Calculated properties

ordered Ge<sub>0.25</sub>Si<sub>0.75</sub> (P-4m2), external pressure of 3 GPa
functional: revTPSS
atomic volume: 19.7 Å3/atom

Ta<sub>5</sub>Ru (C2/m)
functional: r2SCAN meta-GGA
density ρ: 16.25 g/cm^3
mean nearest-neighbor separation: 2.779 Å
a-axis lattice constant: 10.31 Å
unit cell dimension b: 3.246 Å
lattice parameter c: 6.495 Å
lattice parameter β (conventional cell): 109.0 degrees

Rb<sub>2</sub>SrCd<sub>2</sub>S<sub>4</sub> (C2/m), -1% isotropic strain within the (001) plane
functional: r2SCAN meta-GGA
theoretical lowest direct band-gap energy E<sub>dir</sub>: 2.245 eV

Pt<sub>3</sub>AuAl<sub>8</sub> (Pm-3m)
functional: GGA-PBEsol
atomic volume: 17.3 Å3/atom

Au<sub>2</sub>SbCuIn<sub>2</sub> (P-4m2)
functional: HSE06 hybrid DFT
formation enthalpy: -0.07 eV atom⁻¹

Pt<sub>3</sub>Rh (Pm-3m), external pressure of 2 GPa
functional: r2SCAN meta-GGA
remark: without LO-TO splitting
highest phonon wavenumber at q = 0 (without LO–TO splitting): 208 cm^-1

Sr<sub>5</sub>MgSe<sub>6</sub> (C2/m)
functional: PET-MAD-S 1.6 (machine-learned potential)
polycrystalline shear modulus in the Voigt-Reuss-Hill approximation: 30.71 GPa
Hill-averaged Young's modulus: 75.85 GPa
Γ-point frequency of the computational cell's topmost phonon branch: 197.6 cm^-1
polycrystalline Poisson's ratio ν (Hill average): 0.235
aggregate compressional wave velocity V<sub>P</sub>: 4.460 km s⁻¹
polycrystalline transverse sound velocity: 2.625 km s⁻¹

KScTe<sub>2</sub> (R3m)
functional: r2SCAN meta-GGA
Γ-point frequency of the computational cell's topmost phonon branch: 243.5 cm^-1

TiCr<sub>2</sub> (Fd-3m), -3% isotropic strain within the (001) plane
functional: revTPSS
atomic volume: 12.6 Å3/atom
experiment: unstrained TiCr2 (P63/mmc): volume = 14.05 Å³/atom (diffraction)

NaCuC<sub>2</sub> (P4/mmm), -1% [100] uniaxial strain
functional: r2SCAN+D4
remark: doubtful
total (electronic + ionic) dielectric constant: 6.4

Al<sub>2</sub>GaAs<sub>3</sub> (R3)
functional: GGA-PBEsol
remark: without LO-TO splitting
highest phonon wavenumber at q = 0 (without LO–TO splitting): 354 cm^-1

BiAlS<sub>3</sub> (P2<sub>1</sub>/m)
functional: DFT-LDA
formation enthalpy: -0.79 eV atom⁻¹

ordered Ga<sub>0.5</sub>In<sub>0.5</sub>S (R-3m)
functional: optB88-vdW
formation enthalpy: -0.62 eV atom⁻¹

ZrNbC<sub>2</sub> (R3m)
functional: MS2
remark: doubtful: it includes the strain energy of another functional's geometry
formation enthalpy: -0.51 eV atom⁻¹

MgCd<sub>4</sub>S<sub>2</sub>Se<sub>3</sub> (R3m), -3% [0001] uniaxial strain
functional: GGA-PBEsol
theoretical electronic band gap: 0.87 eV

AgAuSn (F-43m)
functional: revTPSS
atomic volume: 21.8 Å3/atom